tetragonal Ba2SrMg (P4/mmm, no. 123), constrained to the Ba2SrZn lattice by rMS-RPBEl -> density of states N(E) averaged over approximately EF ± 0.2 eV 1.231 states/eV per atom
L12 NbRu3 (Pm-3m), -2.4% biaxial strain in the (111) plane by rMS-RPBEl -> mean atomic volume 14.0 Å³/atom
monoclinic AuZrPO5 (C2/c, no. 15) by HSE06 -> calculated band gap Eg 3.95 eV
trigonal Ge2SnS2Se4 (P3m1, no. 156) by rev-vdW-DF2 -> formation enthalpy -0.23 eV per atom
rhombohedral tungsten dioxide (WO2) (R3m, no. 160) by SevenNet-0+D3(BJ) (machine-learned potential) (remark: without LO-TO splitting) -> highest phonon wavenumber at q = 0 (without LO–TO splitting) 686 1/cm
NiAs-type titanium monoselenide, (11-20) plane strained biaxially by +1% by PET-MAD-S 1.6 (machine-learned potential) -> mean atomic volume 17.5 Å³/atom; vs measured: unstrained TiSe (P63/mmc): volume 17.06 Å³/atom (diffraction)
orthorhombic Mg3Rh2Ir (Cmmm, no. 65) by r2SCAN+rVV10 -> mean atomic volume 14.6 Å³/atom
tetragonal AgCu2 (I4/mmm, no. 139) by optPBE-vdW -> mean atomic volume 14.2 Å³/atom
CaNiGeSi2 (I4mm) by PET-OMat-S (machine-learned potential) -> incompressibility 88 GPa
beta-ZrSi (Cmcm), -1.2% uniaxial strain along [010] by r²SCAN (remark: without LO-TO splitting) -> highest phonon wavenumber at q = 0 (without LO–TO splitting) 402 1/cm
tetragonal Ag2InBS4 (I-4, no. 82) by PBEsol+D3 -> electron band mass 0.16 mₑ
orthorhombic ScYN2 (Pmmn, no. 59) by r²SCAN -> mean atomic volume 13.0 Å³/atom
hexagonal TiAl2 (P63/mmc, no. 194) by HSE06 (remark: doubtful: the average over energy may be far from the value at the Fermi level itself, and can even change the other way) -> density of states N(E) averaged over approximately EF ± 0.4 eV 0.283 states/eV per atom
rhombohedral Ag2BaGeCl6 (R3, no. 146) by B3PW91 -> calculated direct band gap 4.610 eV
tetragonal CaCu2SiS4 (I-42m, no. 121) by r²SCAN -> a 5.876 angstrom, crystallographic density Dx 3.429 g cm⁻³, mean nearest-neighbor separation 2.257 angstrom
rhombohedral ordered Ga0.25Al0.75N (R-3m, no. 166), (0001) plane strained biaxially by -1% by r²SCAN -> mean atomic volume 8.4 Å³/atom
triclinic Sn3As2SeS5 (P1, no. 1), (010) plane strained biaxially by -0.5% by PBEsol -> longest As bond length in the first coordination shell 2.453 angstrom, strain component in the direction normal to (010) 0.668 %
tetragonal SrAgTeCl (P4/nmm, no. 129) by r²SCAN -> electron band mass 0.25 mₑ
orthorhombic Ti6HfNb2In3 (Cmmm, no. 65), (001) plane strained biaxially by +2.4% by HSE06 -> calculated band gap Eg 0.00 eV
tetragonal TiMnAlGa (I4/mmm, no. 139) by HSE06 -> net spin moment 1.03 μB/atom
tetragonal ordered Cd0.6Hg0.4Te (I-4m2, no. 119) by DD-RSH-CAM -> calculated band gap Eg 0.92 eV
CdI2-type tin(IV) selenide, under +3.38% shear between [11-20] and [0001] by LDA -> E(ε) − E(0) 0.955 meV atom⁻¹, shearing stress (τ) 0.344 GPa
tetragonal NiAuTe (P4/nmm, no. 129) by r²SCAN -> crystallographic density Dx 11.44 g cm⁻³, mean nearest-neighbor separation 2.672 angstrom, a 4.300 angstrom, unit-cell parameter c 6.016 angstrom, mean Au-site bond distance (CN = 10) 2.900 angstrom
YSc2AlN4 (Cmmm), +2.4% biaxial strain in the (010) plane by PET-OMat-S (machine-learned potential) -> mean atomic volume 11.9 Å³/atom
orthorhombic In2GaAl3P6 (C222, no. 21) by PET-MAD-S 1.6 (machine-learned potential) (remark: without LO-TO splitting) -> highest phonon wavenumber at q = 0 (without LO–TO splitting) 427 1/cm
monoclinic BaAg2SnS2Se2 (C2, no. 5) by HSE06 -> calculated direct band gap 1.726 eV
rhombohedral Ba3GeS2O3 (R3m, no. 160) by mBEEF (remark: doubtful) -> electron band mass 0.77 mₑ
triclinic NaSr2InI2Br4 (P1, no. 1) by r²SCAN -> lowest ω_opt(Γ) (< 0 if imaginary) 25.67 1/cm, direction-averaged optical dielectric constant 3.251, direction-averaged n(0) 1.803
orthorhombic Fe3NiCo2 (Cmmm, no. 65), constrained to the Fe3PtCo2 lattice by PBEsol -> mean nearest-neighbor separation 2.532 angstrom, mean Ni-site bond distance (CN = 12) 2.545 angstrom
V3RuN (Pm-3m) by PBEsol -> formation enthalpy -0.65 eV per atom
K5AuI4 (I4/mmm) by PBEsol (remark: without LO-TO splitting) -> highest phonon wavenumber at q = 0 (without LO–TO splitting) 128 1/cm
In2Te5(I) (Cc) by r2SCAN+rVV10 (remark: doubtful) -> direction-averaged hole mass mh (harmonic mean) 0.374 mₑ